* PbBi₂S₄ (space group R3̄m): r2SCAN+rVV10 V/N 26 Å^3/atom [expt.: PbBi2S4 (Pnma): volume = 25.19 Å³/atom (diffraction)]
* YScC (space group R3m): r2SCAN V/N 20 Å^3/atom
* Hg₆TlIn₄ (space group P4/mmm): r2SCAN V/N 27 Å^3/atom
* HgPdS2 (space group P21/c): r2SCAN+rVV10 V/N 20 Å^3/atom
* Re₃As₇ (space group Im3̄m): PBEsol V/N 17 Å^3/atom [expt.: volume = 16.55 Å³/atom (diffraction)]
* CsSbS₂ (space group C2/c): r2SCAN+rVV10 V/N 36 Å^3/atom [expt.: CsSbS2 (P21/c): volume = 32.64 Å³/atom (diffraction)]
* CaAu₄Cd₂ (space group I4/mmm): r2SCAN V/N 20 Å^3/atom
* NiCrO₄ (space group Cmcm): r2SCAN+rVV10 V/N 11 Å^3/atom [expt.: volume = 11.57 Å³/atom (diffraction)]
* Ba₂HgWO₆ (space group I4̄2m): HSE06 V/N 19 Å^3/atom
* Th₂PdC₂ (space group I4/mmm): r2SCAN V/N 18 Å^3/atom
* NaZn₂InS₄ (space group R3̄m): r2SCAN V/N 20 Å^3/atom
* AgCu3TiSe4 (space group P-43m): r2SCAN+rVV10 V/N 21 Å^3/atom
* Pt2Bi3Te (space group P3m1): r2SCAN V/N 27 Å^3/atom
* Cd₃(BO₃)₂ (space group C2/m): r2SCAN V/N 12 Å^3/atom [expt.: Cd3(BO3)2 (Pnnm): volume = 11.70 Å³/atom (290 K, diffraction)]
* TiRh₆B₄ (space group P6̄m2): r2SCAN V/N 11 Å^3/atom
* skutterudite RuSb₃: r2SCAN V/N 25 Å^3/atom
* PbI₂ (space group P4/nmm): rev-vdW-DF2 V/N 38 Å^3/atom [expt.: PbI2 (R-3m): volume = 41.84 Å³/atom (diffraction)]
* La₃Pt₄Ge₁₆ (space group I4/mmm): r2SCAN V/N 20 Å^3/atom
* Sn₁₂As₂P₇ (space group P3m1): r2SCAN V/N 24 Å^3/atom
* CsNb₂Te₄ (space group Pmm2): vdW-DF3-opt2 V/N 33 Å^3/atom
* TlNi2S2 (space group I4/mmm): r2SCAN V/N 18 Å^3/atom [expt.: volume = 18.36 Å³/atom (diffraction)]
* Na₄PbSb₂ (space group R3̄m): r2SCAN+rVV10 V/N 28 Å^3/atom
* AgGaSiTe₄ (space group I4̄): r2SCAN+rVV10 V/N 31 Å^3/atom
* LaMgPt (space group P-62m): r2SCAN V/N 24 Å^3/atom